formula	symmetry	case	functional	remark	volume [Å³ per atom]	measured
Pt5Ni3Si4	I-42m	I-42m order with 58% unlike pairs	r2SCAN meta-GGA	-	14.3	-
Cu2TiSe2Te	Imm2	-	GGA-PBEsol	-	22.7	-
CuRbSi2	P42/mmc	-	HSE06 hybrid DFT	doubtful: two programs disagree under PBEsol	45.2	-
K3AlF6	Fm-3m	started as Immm	GGA-PBEsol	-	15.7	-
4H-Ag	P63/mmc	-2% uniaxial strain along [11-20]	OFR2	-	16.7	unstrained Ag (P63/mmc): volume 18.04 Å³/atom (diffraction)
Al4RhCoIr	Amm2	-2% biaxial strain in the (001) plane	BEEF-vdW	-	14.1	-
In2KTlO2	Cm	at 6 GPa	r2SCAN meta-GGA	-	19.2	-
GdOH	R-3m	+3% biaxial strain in the (0001) plane	MACE-MPA-0 (machine-learned potential)	-	13.8	-
SnH3Cl	Cmc21	-	HSE06+D3	-	19.0	-
Ag2SrSe2	C2/c	-	PET-OMat-S (machine-learned potential)	-	26.5	-
ZrTiO4	Pmmm	+1.2% uniaxial strain along [010]	SevenNet-l3i5 (machine-learned potential)	-	12.2	-
Pd3Te8	R-3	+1.6% uniaxial strain along [0001]	GGA-PBEsol	-	24.7	-
Rb4HfS4	I-42m	-	r2SCAN meta-GGA	-	45.0	-
Hg2CdMgSe4	R3m	R3m order with 20% unlike pairs	SevenNet-0+D3(BJ) (machine-learned potential)	-	28.4	-
lapieite (NiCuSbS3)	-	-0.5% biaxial strain in the (001) plane	GGA-PBEsol	-	17.7	-
Ni3Au	Pm-3m	-	EAM (force field)	-	12.4	-
Pt3PdCo4	Cm	-	EAM (force field)	-	12.7	-
Zn2CdMgSe4	I-4m2	-	r2SCAN meta-GGA	-	20.4	-
Y2CuPSe2	I-4m2	-	r2SCAN meta-GGA	-	28.2	-
Zn5MgSe2Te4	P3m1	-	PET-OMat-S (machine-learned potential)	-	28.3	-
C6H4S4	P-1	at 2 GPa	rVV10	-	12.7	C6H4S4 (P-1) at ambient pressure: volume 14.46 Å³/atom (100 K, diffraction)
TlNiScF6	P312	-	r2SCAN meta-GGA	-	16.8	-
InScTe3	Cmc21	-4.5% uniaxial strain along [100]	r²SCAN+D3(BJ)	-	32.3	-
BaSiOSe2	P212121	-	GGA-PBEsol	-	24.4	-
PtHfGe	Pnma	+0.5% biaxial strain in the (010) plane	HSE12s	-	16.8	-
Cr5Ga2C3	R-3m	-	r2SCAN meta-GGA	-	10.5	-
WNiP2	P63/mmc	-	r²SCAN+rVV10	-	13.3	-
HfZrZn2Ga4	I4/mmm	+0.5% biaxial strain in the (110) plane	GGA-PBEsol	-	16.2	-
L12 PtFe3	-	-0.5% biaxial strain in the (111) plane	MACE-MPA-0 (machine-learned potential)	-	13.0	unstrained PtFe3 (Pm-3m): volume 14.49 Å³/atom (diffraction)
TiNb4Se8Te2	P3m1	-	r²SCAN+rVV10	-	23.1	-
β-TeO2	Pbca	at 6 GPa	rev-vdW-DF2	-	13.7	TeO2 (Pbca) at ambient pressure: volume 15.36 Å³/atom (diffraction)
MnAl2Mg2S6	C2/m	-	GGA-PBEsol	-	17.6	-